Mg$_3$CuO$_4$ in Pm-3m, -1% biaxial strain in the (001) plane by optB88-vdW -> density of states within about 0.2 eV of the Fermi energy 0.166 states/eV per atom
RuCo$_3$GeSi$_3$ in R3 by PET-OMat-S (machine-learned potential) -> ΔE$_f$ -0.49 eV atom⁻¹
LaGa3 in Pm-3m by MACE-MPA-0 (machine-learned potential) -> incompressibility 56 GPa
K3MgNi2F9 in P4/mmm by PBE+U -> max. atomic spin moment m$_s$ 1.850 μ_B
AlAs, -1% uniaxial strain along [111] by PBE -> lattice constant a 5.721 Å, calculated density 3.615 g/cm³, average nearest-neighbor distance ⟨d$_{NN}$⟩ 2.469 Å, smallest first-neighbour distance of aluminum 2.469 Å, maximum first-shell bond length around aluminum 2.480 Å, mean transverse normal strain 0.202 % [measured: unstrained AlAs (cubic, F-43m): a = 5.662 Å; unstrained AlAs (zincblende, F-43m): density = 3.76 g/cm³]
Ga$_2$NP in P-4m2 by r2SCAN -> C$_{33}$ 165.3 GPa, C$_{44}$ 90.53 GPa, polycrystalline Poisson's ratio ν (Hill average) 0.257, empirical-model Hv 11.11 GPa, longitudinal sound speed in the polycrystalline material 6.719 km s⁻¹, aggregate shear-wave velocity V$_S$ 3.843 km s⁻¹
AlTaO4 in Cmc21, at 5 GPa by PBEsol -> average volume per atom 11.5 Å3/atom [measured: AlTaO4 (C2/m) at ambient pressure: volume = 11.73 Å³/atom (diffraction)]
Ba2TiNbO6 in P4/mmm by PBE -> average volume per atom 13.6 Å3/atom